DFT results

DFT (PBE) predicts that HfSiO4 (P-4m2, no. 115) has a cell volume per atom of 10.4 Å^3/atom. In the lab, HfSiO4 (I41/amd) shows a volume of 10.73 Å³/atom (diffraction).
MACE-MPA-0 (machine-learned potential) gives Al2Ga3InN6 (P3m1, no. 156) (remark: without LO-TO splitting) a top zone-centre optical mode of 766 cm-1.
HSE06@PBE predicts that ordered GeS0.25Te0.75 (Pm, no. 6) has a computed band gap E_g of 0.61 eV.
r2SCANh gives Sc2InBN4 (Cm, no. 8) a computed band gap E_g of 1.83 eV.
DFT (PBE) predicts that ordered Sn0.5Ge0.5O2 (Imm2, no. 44) has a cell volume per atom of 11.2 Å^3/atom.
PET-OMat-S (machine-learned potential) gives InY4N5 (R-3m, no. 166) a G_H of 96.65 GPa, a Young's modulus (Voigt–Reuss–Hill average) of 239.8 GPa, an elastic stiffness coefficient c11 of 302.3 GPa, an elastic stiffness coefficient c12 of 90.80 GPa, an elastic stiffness coefficient c13 of 76.17 GPa and an elastic stiffness coefficient c33 of 297.2 GPa.
DFT (PBEsol) predicts that Mn2Ta (P63/mmc, no. 194) has a crystallographic density D_x of 12.70 g/cm^3, a mean nearest-neighbor separation of 2.476 Å, a cell parameter a of 4.747 Å, a unit-cell parameter c of 7.793 Å and an average of the 16 shortest interatomic distances from the Ta site of 2.815 Å. As measured, it has a = 4.86, c = 7.94 Å (MgZn2 type (C14)).
DFT (PBE) gives wurtzite InSb (+3% biaxial strain in the (11-20) plane) a strain perpendicular to the (11-20) plane of -1.793 %.
DFT (r2SCAN) gives Fe2K2O3F2 (C2/m, no. 12) a net spin moment of 0.00 Bohr magnetons per atom.
DFT (PBE) predicts that LiAuO (Fddd) (at 15 GPa) has a cell volume per atom of 11.4 Å^3/atom.
hybrid DFT (HSE06) predicts that Nb2VTaO10 (Cm, no. 8) (at 2.5 GPa) (remark: doubtful: the cells may differ in a second way, such as a distortion that only some of them made, so their differences needn't come from the stated change) has a computed band gap E_g of 2.32 eV.
RPBE predicts that a free-standing 2D crystal of ordered MoS0.5Se1.5 (+2% uniaxial strain along a shortest lattice vector) (remark: doubtful) has an ionization potential of 5.25 eV.
r2SCAN+rVV10 predicts that SnSe2 (P63/mmc, no. 194) has a computed band gap E_g of 0.00 eV. In experiments on SnSe2 (phase not stated), the band gap is 1.0 eV (single crystal, indirect).
rev-vdW-DF2 predicts that GaSBr (Pmmn, no. 59) has a ΔH_f of -0.80 eV/atom.
MS2 gives Al2Ru (Pmmn, no. 59) (remark: doubtful: it includes the strain energy of another functional's geometry) a ΔH_f of -0.24 eV/atom.
DFT (PBE) predicts that VGe3 (Pm-3n, no. 223) (on the lattice of NbGe3) has a net spin moment of 0.48 Bohr magnetons per atom.
MACE-MPA-0 (machine-learned potential) predicts that PdAu5Al6 (C2/m) has a ΔH_f of -0.39 eV/atom.
DFT (r2SCAN) predicts that Mo3Ti4N7 (C2/m) (on the lattice of Zr3Ti4N7) has an average DOS within approximately ±0.4 eV of the Fermi level of 0.400 states/eV per atom.
DFT (PBEsol) gives Ag2Nb3S6Te (Amm2) (-1.5% biaxial strain in the (001) plane) a cell volume per atom of 18.5 Å^3/atom.
optB88-vdW predicts that Cu3Pt2 (R-3m, no. 166) (+2% biaxial strain in the (11-20) plane) has an average DOS within approximately ±0.2 eV of the Fermi level of 0.492 states/eV per atom.
DFT (r2SCAN) predicts that ThCr2Si2-type BaRh2As2 (I4/mmm) (+1% uniaxial strain along [100]) has a computed band gap E_g of 0.00 eV.
PET-OMat-S+D3(BJ) (machine-learned potential) gives ordered Mg0.25Cd0.5Zn0.25S (P3m1, no. 156) a ΔH_f of -0.92 eV/atom.
r2SCAN+rVV10 predicts that LaGe (Pnma) (remark: doubtful: it includes the strain energy of another functional's geometry) has a ΔH_f of -0.95 eV/atom.
DFT (PBEsol) predicts that HfSiSe (P4/nmm, no. 129) has a min. optical phonon freq. at Γ (imag. as negative) of 90.74 cm-1.